DFT results

In the lab, CrCl3 (rhombohedral low-temperature phase, R-3) shows a saturation moment per atom of 0.75 μB (in a saturating field, 2 K, magnetization). PBEsol+SOC predicts that cubic chromium(III) chloride (Pm$\bar{3}$m, no. 221) (remark: not the ground state) has a net magnetization of 0.75 μ_B/atom.